{"formula": "YbNaS₂", "sg": "No. 166", "xc": "revPBE+D3", "atomic volume [Å³ per atom]": 21.0, "experiment": "volume = 21.68 Å³/atom (293 K, diffraction)"}
{"formula": "Au₂Hf", "sg": "No. 139", "xc": "LAK", "atomic volume [Å³ per atom]": 19.1}
{"formula": "HgSb₄S₈", "sg": "No. 15", "case": "lattice parameters and atomic positions from r2SCAN+rVV10", "xc": "HSE06 with spin-orbit coupling", "calculated smallest valence-to-conduction band separation at the same k-point [eV]": 1.81}
{"formula": "K2Hg(CN)4", "sg": "Fd-3m", "xc": "LAK", "unit-cell parameter a [angstrom]": 12.749, "experiment": "a = 12.79 Å (H1_1 (spinel type), diffraction)"}